## Cd2SeTe (P3m1)
PBE results
formation energy: -0.52 eV/atom

## Cd4SSe3 (Cm, No. 8)
revPBE results
remark: doubtful: it includes the strain energy of another functional's geometry
formation energy: -0.54 eV/atom

## Hf6V3W4P (P63/mmc)
PBE results
formation energy: -0.10 eV/atom

## ScGa2AlN4 (P-42m, No. 111)
LDA results
formation energy: -1.19 eV/atom

## Lu2AlGaO6 (Cm, No. 8)
PBEsol results
formation energy: -2.87 eV/atom

## TiW3O8 (P2/m, No. 10)
PBEsol results
formation energy: -2.23 eV/atom

## Ga3AlPBi3 (Cm, No. 8)
r2SCAN results
remark: doubtful: it includes the strain energy of another functional's geometry
formation energy: -0.07 eV/atom

## ZnLa2O4 (I4/mmm, No. 139)
MACE-MPA-0+D3(BJ) (machine-learned potential) results
formation energy: -2.99 eV/atom

## TiRhAl2 (Pmc2_1, No. 26)
PET-OMat-S (machine-learned potential) results
formation energy: -0.61 eV/atom

## GaAl6As7 (R3m)
PBE results
formation energy: -0.47 eV/atom

## KNa5S6 (Amm2, No. 38)
LDA results
formation energy: -0.94 eV/atom

## NiSb3 (Im-3)
PBEsol results
formation energy: -0.15 eV/atom

## Hf3Ti3C4 (P3m1, No. 156)
r2SCAN+rVV10 results
remark: doubtful: it includes the strain energy of another functional's geometry
formation energy: -0.85 eV/atom

## Eu2Zn3Si (Pmc2_1, No. 26)
PBE+U results
formation energy: -0.34 eV/atom

## HfZr2GeO8 (Cm)
AM05 results
formation energy: -2.94 eV/atom

## NiAs-type CrTe
PBEsol results
formation energy: 0.06 eV/atom

## NbN (P63mc)
r2SCAN results
formation energy: -0.90 eV/atom
expt.: NbN (phase not stated): formation enthalpy -59 kcal/mol (298 K)

## GaSc5N6 (P-6m2)
PET-OMat-S (machine-learned potential) results
formation energy: -1.57 eV/atom

## Ti2ZrSe6, atomically thin sheet
r2SCAN results
remark: doubtful: it includes the strain energy of another functional's geometry
formation energy: -1.34 eV/atom

## Nb3PtSi4 (Pm, No. 6)
MACE-MPA-0 (machine-learned potential) results
formation energy: -0.44 eV/atom

## TaTe2 (P63/mmc)
MACE-MPA-0 (machine-learned potential) results
remark: doubtful: it includes the strain energy of another functional's geometry
formation energy: -0.35 eV/atom

## Ag2In2Bi (Cm, No. 8)
PBEsol results
formation energy: 0.07 eV/atom

## BaSrTi2O6 (Amm2, No. 38)
RPBE results
formation energy: -3.17 eV/atom

## KMg2Ga (F-43m, No. 216)
PET-MAD-S 1.6 (machine-learned potential) results
formation energy: 0.18 eV/atom

## Nb2Si3C3Sn2 (P3m1, No. 156)
rev-vdW-DF2 results
formation energy: 0.41 eV/atom

## CrSb (Cmcm, No. 63)
PET-OMat-S (machine-learned potential) results
formation energy: 0.11 eV/atom
expt.: CrSb (P63/mmc): formation enthalpy -5.999 kJ/mol (powder, 298 K, high-temperature direct synthesis calorimetry)

## CrAgSi (Pnma, No. 62)
PBE results
formation energy: 0.19 eV/atom

## Sc2InGaSe6 (P-3m1, No. 164)
MACE-MPA-0+D3(BJ) (machine-learned potential) results
formation energy: -0.91 eV/atom

## K4SbTaO6 (P3, No. 143)
SevenNet-l3i5+D3(BJ) (machine-learned potential) results
formation energy: -1.97 eV/atom

## NbMo3S8 (P-6m2, No. 187)
PET-MAD-S 1.6 (machine-learned potential) results
remark: doubtful: it includes the strain energy of another functional's geometry
formation energy: -1.04 eV/atom

## Tb4CoCd (F-43m, No. 216)
PBE results
formation energy: -0.24 eV/atom

## inverse perovskite Sc3InN
PBEsol results
formation energy: -1.24 eV/atom